Crystal	Space group	System	measured	Theory	Remark	Result
CuTlF₄	R3̄m	-	-	r2SCAN	-	density of states N(E) averaged over approximately EF ± 0.2 eV 0.566 states/eV per atom; spin polarization ratio near the Fermi energy -77.36 %; maximum local spin moment 0.429 μ_B
PtBi₂	I4/mmm	-	PtBi2 (pyrite, Pa-3): density 13.526 g/cm³ (298 K)	PBE+D3(BJ)	-	unit-cell parameter a 3.394 Å; c 12.62 Å; theoretical density 14.00 g/cm^3; mean nearest-neighbor separation 2.971 Å; shortest bond length from Bi to its first coordination sphere 2.971 Å; distance from bismuth to the furthest atom in its first coordination sphere 2.971 Å
Si₅C₃Ge₂	P3m1	-	-	PET-MAD-S 1.6 (machine-learned potential)	-	formation energy from the elements 0.2 eV/atom
KLaTi2O6	P4/mmm	-	-	PBE0	-	theoretical lowest direct band-gap energy E_dir 4.240 eV
PtNi₃SiGe₃	Pm	(001) biaxial strain, ε = -2%	-	PBEsol	-	density of states N(E) averaged over approximately EF ± 0.2 eV 0.332 states/eV per atom; strain-induced change in total energy 9.796 meV per atom; average in-plane stress (σxx + σyy)/2 (tensile > 0) -5.511 GPa
CaPbHfTiO₆	Pm	12 GPa	-	HSE06	doubtful: the cells may differ in a second way, such as a distortion that only some of them made, so their differences needn't come from the stated change	theoretical lowest direct band-gap energy E_dir 4.132 eV
LuPtNiSi₂	I4mm	-	-	revPBE	-	density of states N(E) averaged over approximately EF ± 0.2 eV 0.433 states/eV per atom
InGa₂Al₂P₅	Cm	-	-	HSE06@PBE	-	theoretical bandgap 2.2 eV
Sn₇Si₅	P3m1	+2.4% strain along the [112̄0] axis, no transverse cell relaxation	-	PBEsol	doubtful: the k-mesh, or the interpolation on it, may be too coarse	density of states N(E) averaged over approximately EF ± 0.4 eV 0.197 states/eV per atom
Al₃TaO₇	Cmmm	-	-	MACE-MPA-0+D3(BJ) (machine-learned potential)	-	formation energy from the elements -2.6 eV/atom
Mo₂SSe₂Te	P3m1	under biaxial strain of +1.5% in the (0001) plane, other dimensions fixed	-	WC	-	theoretical bandgap 0.3 eV
AuCrTe₂	P3̄m1	-	-	r²SCAN+rVV10	-	density of states N(E) averaged over approximately EF ± 0.2 eV 0.349 states/eV per atom; ⟨vF⟩ 5.385 10⁵ m/s; spin polarization ratio near the Fermi energy 35.17 %; maximum local spin moment 3.580 μ_B
PbZnS₂	P6̄m2	-	-	rev-vdW-DF2	-	formation energy from the elements -0.5 eV/atom
GeTiO₄	F4̄3m	under biaxial strain of -4.5% in the (001) plane, other dimensions fixed	-	PBE	-	theoretical bandgap 4.7 eV
Sr₃CuFe₂O₆	P4/mmm	(001) biaxial strain, ε = -0.8%	-	PBEsol	-	density of states N(E) averaged over approximately EF ± 0.4 eV 0.428 states/eV per atom; spin polarization ratio near the Fermi energy -57.28 %; maximum local spin moment 2.415 μ_B; strain-induced change in total energy 1.620 meV per atom; average in-plane stress (σxx + σyy)/2 (tensile > 0) -2.468 GPa
CsZnCrF₆	Imma	-	-	PBE+U	-	average volume per atom 16 A^3/atom
CoNiCuIn	F4̄3m	-	-	LDA	-	formation energy from the elements 0.1 eV/atom
ScInN₂	P4/mmm	-	-	PBE	-	bulk modulus K 178 GPa
stishovite (SiO2)	P42/mnm	-	volume 7.75 Å³/atom (diffraction)	r2SCAN	-	average volume per atom 8 A^3/atom
Sr2HfZrO6	I4/m	on the lattice of Sr2HfTiO6	-	LDA	-	mean nearest-neighbor separation 2.097 Å; ⟨dNN⟩ (Zr site, 6-fold coordination) 2.026 Å
CdGa₂S₄	Fd3̄m	+2.4% strain along the [001] axis, no transverse cell relaxation	-	r2SCAN	-	strain-induced change in total energy 3.062 meV per atom; uniaxial stress σ (positive in tension) 2.171 GPa
Zn5SSe3Te	Imm2	+1.6% biaxial strain in the (001) plane	-	RPBE	-	average volume per atom 26 A^3/atom
HfO₂	Pca2₁	-	HfO2 (phase not stated): band gap 5.8 eV	HSE06@PBE	-	theoretical bandgap 6.3 eV
BaHfFe₂Si₂	P4mm	(100) biaxial strain, ε = +1.6%	-	LDA	-	theoretical bandgap 0.0 eV
beta-Si3N4	P63/m	+2% biaxial strain in the (0001) plane	unstrained Si3N4 (amorphous): band gap 5.0 eV (stoichiometric)	HSE06@PBE	-	theoretical bandgap 5.7 eV
VNbO4	Cmmm	no spin	-	PBEsol	-	unit-cell parameter a 6.635 Å; length of lattice vector b 6.715 Å; c 2.857 Å; theoretical density 5.423 g/cm^3; mean nearest-neighbor separation 1.944 Å
K₂PbSnBr₆	P4/mmm	-	-	PBEsol+D3	-	theoretical lowest direct band-gap energy E_dir 0.926 eV
MnSe2	Pa-3	-	-	SevenNet-l3i5 (machine-learned potential)	-	formation energy from the elements -0.3 eV/atom
Au₂AgIn₂	P3m1	(0001) biaxial strain, ε = +1.5%	-	LDA	doubtful	density of states N(E) averaged over approximately EF ± 0.2 eV 0.346 states/eV per atom
rock-salt ScBi	Fm-3m	+0.5% uniaxial strain along [111]	-	PBEsol	-	density of states N(E) averaged over approximately EF ± 0.2 eV 0.198 states/eV per atom; ⟨vF⟩ 6.459 10⁵ m/s; strain-induced change in total energy 0.120 meV per atom; uniaxial stress σ (positive in tension) 0.306 GPa
Sr₂RuNbO₆	P4/mmm	-	-	PBEsol	-	unit-cell parameter a 5.597 Å; c 3.971 Å; theoretical density 6.210 g/cm^3; mean nearest-neighbor separation 2.132 Å; shortest bond length from Ru to its first coordination sphere 1.985 Å; distance from ruthenium to the furthest atom in its first coordination sphere 2.005 Å
α-Pt₂Si	-	(110) biaxial strain, ε = +1.6%	-	PBE	-	strain component in the direction normal to (110) -0.859 %